Calculated properties

scheelite-type barium tungstate [#88] by PBE => unit-cell parameter a 5.691 Å, unit-cell parameter c 12.868 Å [lab value: a = 5.615, c = 12.733 Å (powder, diffraction)]
stannite CZTSe by optB88-vdW => unit-cell parameter a 5.758 Å, unit-cell parameter c 11.529 Å [lab value: a = 5.681, c = 11.34 Å (stannite, 300 K)]
AlPd2 [#62] by vdW-DF3-opt2 => unit-cell parameter a 5.440 Å, unit cell dimension b 4.070 Å, unit-cell parameter c 7.815 Å
GaTi2 [#194] by vdW-DF3-opt2 => unit-cell parameter a 4.498 Å, unit-cell parameter c 5.404 Å [lab value: a = 4.51, c = 5.5 Å (B8_2)]
alpha-BeCl2 [Ibam] by SCAN => unit-cell parameter a 5.334 Å, unit cell dimension b 9.851 Å, unit-cell parameter c 5.221 Å [lab value: a = 5.285, b = 9.807, c = 5.227 Å (diffraction, on the paper's own axes)]
MnV2O4 [Fd-3m] by r2SCAN+rVV10 => unit-cell parameter a 8.444 Å [lab value: a = 8.519 Å (spinel)]
aragonite-type barium carbonate by vdW-DF-cx => unit-cell parameter a 6.307 Å, unit cell dimension b 5.324 Å, unit-cell parameter c 8.894 Å [lab value: a = 6.436, b = 5.31, c = 8.912 Å (298 K, diffraction, on the paper's own axes)]
Na2WO4 [Fd-3m] by rVV10 => unit-cell parameter a 9.144 Å [lab value: a = 9.13 Å (298 K, time-of-flight neutron powder diffraction)]
Ni2Mo3O8 [P63mc] by MS2 => unit-cell parameter a 5.722 Å, unit-cell parameter c 9.904 Å [lab value: a = 5.757, c = 9.88 Å (300 K, powder diffraction)]
alpha-Sr3(PO4)2 [R-3m] by r2SCANh => unit-cell parameter a 5.381 Å, unit-cell parameter c 19.775 Å [lab value: a = 5.389, c = 19.79 Å (rhombohedral, hexagonal axes)]
thorium disilicide [#191] by RPBE => unit-cell parameter a 4.152 Å, unit-cell parameter c 4.180 Å [lab value: a = 4.136, c = 4.126 Å (AlB2 type, high-temperature phase)]
ZrSe3 [P21/m] by PBE0 => unit-cell parameter a 5.479 Å, unit cell dimension b 3.761 Å, unit-cell parameter c 10.085 Å, interaxial angle β 97.25 degrees [lab value: a = 5.411, b = 3.749, c = 9.44 Å (on the paper's own axes)]
Heusler AlTaNi2 by vdW-DF3-opt2 => unit-cell parameter a 5.948 Å [lab value: a = 5.96 Å]
Sn5Ba [#191] by BLYP => unit-cell parameter a 5.603 Å, unit-cell parameter c 7.456 Å [lab value: a = 5.368, c = 7.097 Å (hexagonal, AlB2-derived variant, 300 K, powder x-ray diffraction with Si internal standard)]
tetragonal perovskite lead titanate by PBE => unit-cell parameter a 3.839 Å, unit-cell parameter c 4.783 Å [lab value: a = 3.899, c = 4.153 Å (tetragonal perovskite, 298 K)]
europium iron garnet (Eu3Fe5O12) by r2SCAN+D3 => unit-cell parameter a 12.447 Å [lab value: a = 12.498 Å (garnet)]
gamma-titanium aluminide [#123] by AM05 => unit-cell parameter a 2.797 Å, unit-cell parameter c 4.032 Å [lab value: TiAl (tetragonal P4/mmm): a = 2.831, c = 4.067 Å (phase in multiphase Ta-doped Ti-Al alloy, XRD Rietveld refinement)]
K4Ge(P2S6)2 [C2/c] by r2SCAN0 => unit-cell parameter a 12.342 Å, unit cell dimension b 7.954 Å, unit-cell parameter c 23.330 Å, interaxial angle β 100.78 degrees
Hg3Bi2S2Cl8 [#12] by PBE+D3 => unit-cell parameter a 13.071 Å, unit cell dimension b 7.442 Å, unit-cell parameter c 9.314 Å, interaxial angle β 117.51 degrees [lab value: a = 12.938, b = 7.383, c = 9.261 Å (on the paper's own axes)]
monoclinic KClO3 [P21/m] by LDA => unit-cell parameter a 4.481 Å, unit cell dimension b 5.433 Å, unit-cell parameter c 6.617 Å, interaxial angle β 107.17 degrees [lab value: a = 4.657, b = 5.591, c = 7.099 Å (single crystal, single-crystal X-ray diffraction, on the paper's own axes)]
lanthanum copper oxysulfide [#129] by r2SCAN+rVV10 => unit-cell parameter a 3.966 Å, unit-cell parameter c 8.466 Å [lab value: a = 3.993, c = 8.553 Å (ZrCuSiAs type)]
barium nickel tantalate [#164] by revPBE+D3 => unit-cell parameter a 5.764 Å, unit-cell parameter c 7.096 Å [lab value: a = 5.755, c = 7.075 Å (1:2 ordered hexagonal perovskite)]
zircon-type YAsO4 [I41/amd] by PBE0 => unit-cell parameter a 7.067 Å, unit-cell parameter c 6.286 Å [lab value: a = 7.039, c = 6.272 Å (chernovite, single crystal)]
TaPbSe2 [#187] by r2SCAN0 => unit-cell parameter a 3.443 Å, unit-cell parameter c 9.371 Å [lab value: a = 3.45, c = 9.35 Å (alpha phase, hexagonal, X-ray diffraction)]